| Compound | Symmetry | Case | Functional | Computed band gap [eV] | experiment |
|---|---|---|---|---|---|
| RbGdS2 | P63/mmc, No. 194 | - | r²SCANh | 3.0 | RbGdS2 (R-3m): band gap = 3.86 eV (doped, band edge in photoluminescence excitation) |
| Sc4FeAl3 | P4/mmm | +2.4% biaxial strain in the (001) plane | revTPSS | 0.0 | - |
| PbZnS2O8 | P-3, No. 147 | - | RS-DDH | 7.6 | - |
| PdTeO3 | P21/m, No. 11 | +2% biaxial strain parallel to (001), zero out-of-plane strain | GW (G0W0@r²SCAN) | 2.0 | - |
| LaPd3Ge | Imma, No. 74 | - | DFT (r2SCAN) | 0.0 | - |
| C31H27NO | P1, No. 1 | -1.2% (100) biaxial strain | DD-RSH-CAM | 4.3 | - |
| BaNb2O6 | Pmma, No. 51 | - | M06-SX | 3.9 | BaNb2O6 (C2221): band gap = 3.77 eV (powder, diffuse reflectance) |
| TlGaSeTe | P-6m2 | -3% biaxial strain in the (0001) plane | rev-vdW-DF2 | 0.0 | - |